DFT results

rVV10 gives triclinic InSbSe₄ (P1, No. 1) a volume of 27.4 Å³ per atom.
Experiment gives unstrained Nb (Im-3m) a volume of 18.56 Å³/atom (diffraction). PBEsol gives Nb (-2% [001] uniaxial strain) a volume of 17.4 Å³ per atom.
r2SCAN-L gives trigonal Ta₂WMoN₄ (P3m1, No. 156) (at 8 GPa) a volume of 10.3 Å³ per atom.
PBEsol predicts that monoclinic Ge₄SSe₂Te (P2/m, No. 10) has a volume of 22.0 Å³ per atom.
r2SCAN+rVV10 predicts that Ti2FeN (R-3m) has a volume of 12.0 Å³ per atom.
Experiment gives unstrained SiC (P3m1) a volume of 10.33 Å³/atom (diffraction). GFN1-xTB (tight binding) predicts that 15R-SiC (R3m, No. 160) (-1.6% [11̄00] uniaxial strain) has a volume of 11.2 Å³ per atom.
r2SCAN gives Sc3Ag3VS8 (R-3m) a volume of 20.0 Å³ per atom.
optB88-vdW gives Ni3Sb4 (C2/m) (at 7.5 GPa) a volume of 18.4 Å³ per atom.
PBEsol gives monoclinic CdZn₄Se₂Te₃ (C2/m, No. 12) (at 1.5 GPa) a volume of 21.5 Å³ per atom.
rev-vdW-DF2 predicts that Ge2Sb4SeTe7 (Pm) has a volume of 30.6 Å³ per atom.
MACE-MPA-0 (machine-learned potential) predicts that tetragonal NbW₂CrN₂ (P4mm, No. 99) has a volume of 11.6 Å³ per atom.
Experimentally, unstrained LiTaO3 (R3c) has a volume of 10.57 Å³/atom (293 K, diffraction). PBEsol predicts that ferroelectric LiTaO₃ (+1% [11̄00] uniaxial strain) has a volume of 10.6 Å³ per atom.
HSE06 predicts that tetragonal Ir₈Li₃HgGe₄ (I4/mmm, No. 139) has a volume of 13.8 Å³ per atom.
HSE06 gives cubic CsRbV₂N₄ (F4̄3m, No. 216) ((001) in-plane biaxial strain of -2.4%) a volume of 17.2 Å³ per atom.
WC predicts that orthorhombic PtZn₇Ni (Fmm2, No. 42) has a volume of 13.1 Å³ per atom.
r2SCAN gives rhombohedral CoAgAu₅ (R3m, No. 160) (AFM stacking of FM (112̄0) layers) a volume of 16.8 Å³ per atom.
HSE06+D3 gives tetragonal YGaO₃ (P4mm, No. 99) a volume of 12.3 Å³ per atom.
r2SCAN predicts that FeCo2PdN (P4/mmm) has a volume of 11.1 Å³ per atom.
PBEsol gives Mo2AlN (P63/mmc) (-1% biaxial strain in the (11-20) plane) a volume of 12.5 Å³ per atom.
PBEsol gives orthorhombic Ag₃Pd₃InSb (Imm2, No. 44) ((010) in-plane biaxial strain of +2.4%) a volume of 17.5 Å³ per atom.
PBEsol gives monoclinic BaO₄ (C2/c, No. 15) a volume of 13.9 Å³ per atom.
r2SCAN predicts that monoclinic Mn₆Fe₃Co₂Ni (Cm, No. 8) (ordering with Cm symmetry, 33% of pairs unlike) has a volume of 10.1 Å³ per atom.
HSE06 gives orthorhombic HfWTi₂Si₄ (Pmm2, No. 25) (at 9 GPa) a volume of 14.6 Å³ per atom.
PBEsol predicts that tetragonal MnRhCoAl (P4₂/mmc, No. 131) has a volume of 12.3 Å³ per atom.
PBEsol gives tetragonal PbGe₄SiN₈ (I4̄, No. 82) (+1.6% [001] uniaxial strain) a volume of 12.0 Å³ per atom.
HSE06 predicts that cubic LaAlF₆ (Fm3̄m, No. 225) (-2% [110] uniaxial strain) has a volume of 17.7 Å³ per atom.
r2SCAN gives monoclinic IrNi₃Ge₂Si₂ (Pm, No. 6) (+2.4% [001] uniaxial strain) a volume of 13.4 Å³ per atom.
LDA gives tetragonal CdPb₄Te₅ (I4/mmm, No. 139) a volume of 31.3 Å³ per atom.
r2SCAN gives tetragonal K₂SeCl₄I₂ (I4/mmm, No. 139) a volume of 32.1 Å³ per atom.
mBEEF gives rhombohedral HgCoS₂ (R3̄m, No. 166) a volume of 18.6 Å³ per atom.
r2SCAN+D3(BJ) predicts that orthorhombic BiN₂F₅ (Immm, No. 71) (remark: doubtful: two programs disagree under rev-vdW-DF2) has a volume of 17.0 Å³ per atom.
rev-vdW-DF2 gives monoclinic BiI₂ (C2/m, No. 12) a volume of 41.1 Å³ per atom.